r2SCAN meta-GGA run on ordered Hf0.8Zr0.2Ir [P4/mmm] finished: density ρ = 16.95 g/cm³, average nearest-neighbor distance = 2.815 Å, unit cell dimension a = 3.087 Å, unit-cell parameter c = 18.16 Å, first-shell ⟨d⟩ at the Ir site = 2.944 Å
DFT (PBEsol) run on ordered Cd0.4Mg0.6Te0.1S0.3Se0.6 [Pm] finished: density ρ = 4.053 g/cm³, average nearest-neighbor distance = 2.538 Å, unit cell dimension a = 7.313 Å, b-axis length = 4.224 Å, unit-cell parameter c = 17.32 Å, conventional unit cell angle β = 97.95 deg
r2SCAN meta-GGA run on aluminum cobalt selenide AlCoSe3 [Cmc21] finished: density ρ = 5.713 g/cm³, average nearest-neighbor distance = 2.418 Å, unit cell dimension a = 3.625 Å, b-axis length = 18.96 Å, unit-cell parameter c = 5.460 Å, Al-site bond length averaged over the 6 nearest neighbours = 2.551 Å
r2SCAN meta-GGA run on rubidium cadmium zinc arsenide RbCd2Zn2As3 [P-4m2] finished: density ρ = 5.511 g/cm³, average nearest-neighbor distance = 2.751 Å, unit cell dimension a = 4.340 Å, unit-cell parameter c = 10.65 Å, Cd-site bond length averaged over the 9 nearest neighbours = 2.952 Å
r2SCAN meta-GGA run on Ti3Ru2Ga3 [P-62m] finished: density ρ = 7.395 g/cm³, average nearest-neighbor distance = 2.626 Å, unit cell dimension a = 6.886 Å, unit-cell parameter c = 3.034 Å, Ga-site bond length averaged over the 12 nearest neighbours = 2.864 Å
r2SCAN meta-GGA run on SrHg2Ga2 [P4/nmm] finished: density ρ = 8.781 g/cm³, average nearest-neighbor distance = 2.844 Å, unit cell dimension a = 4.567 Å, unit-cell parameter c = 11.39 Å, first-shell ⟨d⟩ at the Hg site = 2.739 Å
r2SCAN+rVV10 run on rock-salt SrO [Fm-3m] finished: density ρ = 5.032 g/cm³, average nearest-neighbor distance = 2.576 Å, unit cell dimension a = 5.152 Å, Sr-site bond length averaged over the 3 nearest neighbours = 2.576 Å; vs experimental value: density 5.1 g/cm³ (cubic, 298 K), a = 5.16 Å (powder, X-ray diffraction)
r2SCAN meta-GGA run on strontium lutetium iron oxide Sr2LuFeO6 [Fm-3m], biaxially strained by +2% in the (001) plane (remark: not the ground state) finished: density ρ = 6.382 g/cm³, average nearest-neighbor distance = 2.082 Å, shortest center-to-vertex distance in the Lu coordination polyhedron = 2.126 Å, longest Lu bond length in the first coordination shell = 2.178 Å, strain perpendicular to the (001) plane = -1.034 %
r2SCAN meta-GGA run on Mg2PbGeO4 [Cm] finished: density ρ = 6.146 g/cm³, average nearest-neighbor distance = 2.041 Å, unit cell dimension a = 4.427 Å, b-axis length = 4.333 Å, unit-cell parameter c = 11.06 Å, conventional unit cell angle β = 90.75 deg
DFT (PBEsol) run on LiGaC4N4 [P-43m] finished: density ρ = 1.446 g/cm³, average nearest-neighbor distance = 1.327 Å, unit cell dimension a = 5.921 Å, Ga-site bond length averaged over the 4 nearest neighbours = 1.947 Å; vs experimental value: a = 5.874 Å (powder, quantitative X-ray diffraction)
r2SCAN meta-GGA run on aluminum oxide Al2O3 [Pbca] finished: density ρ = 4.026 g/cm³, average nearest-neighbor distance = 1.851 Å, unit cell dimension a = 4.782 Å, b-axis length = 5.042 Å, unit-cell parameter c = 13.96 Å, Al-site bond length averaged over the 6 nearest neighbours = 1.919 Å; vs experimental value: Al2O3 (alumina): density 3.9 g/cm³
r2SCAN meta-GGA run on scandium bismuth antimonide Sc2BiSb [P3m1], P3m1 atomic arrangement with 12% mixed pairs finished: density ρ = 6.558 g/cm³, average nearest-neighbor distance = 2.973 Å, unit cell dimension a = 4.214 Å, unit-cell parameter c = 27.71 Å
r2SCAN+D3(BJ) run on hafnium tin platinum telluride HfSnPtTe6 [P3m1] finished: density ρ = 7.899 g/cm³, average nearest-neighbor distance = 2.840 Å, unit cell dimension a = 4.051 Å, unit-cell parameter c = 18.61 Å, Te-site bond length averaged over the 3 nearest neighbours = 2.842 Å
DFT (PBEsol) run on VFeCoGa [F-43m], -1.6% uniaxial strain along [001] finished: density ρ = 8.623 g/cm³, average nearest-neighbor distance = 2.451 Å, shortest center-to-vertex distance in the V coordination polyhedron = 2.451 Å, longest V bond length in the first coordination shell = 2.451 Å, average lateral strain = 0.712 %
DFT (PBEsol) run on La-Pb compound La3Pb7 [Cmmm] finished: density ρ = 10.40 g/cm³, average nearest-neighbor distance = 3.270 Å, unit cell dimension a = 4.614 Å, b-axis length = 27.59 Å, unit-cell parameter c = 4.682 Å, La-site bond length averaged over the 12 nearest neighbours = 3.516 Å
DFT (PBEsol) run on V2Al5Fe [P-4m2] (remark: not the ground state) finished: density ρ = 4.372 g/cm³, average nearest-neighbor distance = 2.608 Å, unit cell dimension a = 3.686 Å, unit-cell parameter c = 8.182 Å, first-shell ⟨d⟩ at the Al site = 2.764 Å
HSE06 hybrid DFT run on Cr3As2O8 [P-1] (remark: not the ground state) finished: density ρ = 4.195 g/cm³, average nearest-neighbor distance = 1.756 Å, unit cell dimension a = 5.166 Å, b-axis length = 5.743 Å, unit-cell parameter c = 6.538 Å, Cr-site bond length averaged over the 4 nearest neighbours = 2.027 Å
r2SCAN meta-GGA run on Pd-Cu-Cd compound PdCu2Cd2 [R-3m] finished: density ρ = 9.766 g/cm³, average nearest-neighbor distance = 2.668 Å, unit cell dimension a = 4.413 Å, unit-cell parameter c = 13.86 Å, Cd-site bond length averaged over the 14 nearest neighbours = 2.909 Å
r2SCAN+D3(BJ) run on TaRe2S2Se4 [P3m1] finished: density ρ = 8.363 g/cm³, average nearest-neighbor distance = 2.494 Å, unit cell dimension a = 3.361 Å, unit-cell parameter c = 18.95 Å, Re-site bond length averaged over the 6 nearest neighbours = 2.504 Å
r2SCAN+D3(BJ) run on Sn2HfS4Se2 [C2/m] finished: density ρ = 5.349 g/cm³, average nearest-neighbor distance = 2.593 Å, unit cell dimension a = 13.90 Å, b-axis length = 3.696 Å, unit-cell parameter c = 8.824 Å, conventional unit cell angle β = 106.0 deg
r2SCAN meta-GGA run on strontium copper fluoride SrCu6F8 [R-3] finished: density ρ = 5.536 g/cm³, average nearest-neighbor distance = 2.005 Å, unit cell dimension a = 8.543 Å, Cu-site bond length averaged over the 7 nearest neighbours = 2.332 Å
HSE06 hybrid DFT run on ZrGeSi4N8 [I-4] finished: density ρ = 4.316 g/cm³, average nearest-neighbor distance = 1.761 Å, unit cell dimension a = 6.731 Å, unit-cell parameter c = 6.595 Å, Zr-site bond length averaged over the 4 nearest neighbours = 2.010 Å
r2SCAN meta-GGA run on Ag6SO6 [R-3] finished: density ρ = 7.511 g/cm³, average nearest-neighbor distance = 1.925 Å, unit cell dimension a = 9.410 Å, unit-cell parameter c = 6.705 Å, S-site bond length averaged over the 6 nearest neighbours = 1.705 Å
r2SCAN meta-GGA run on NbSb6O12 [R-3] finished: density ρ = 5.630 g/cm³, average nearest-neighbor distance = 1.983 Å, unit cell dimension a = 10.50 Å, unit-cell parameter c = 9.406 Å, Sb-site bond length averaged over the 7 nearest neighbours = 2.563 Å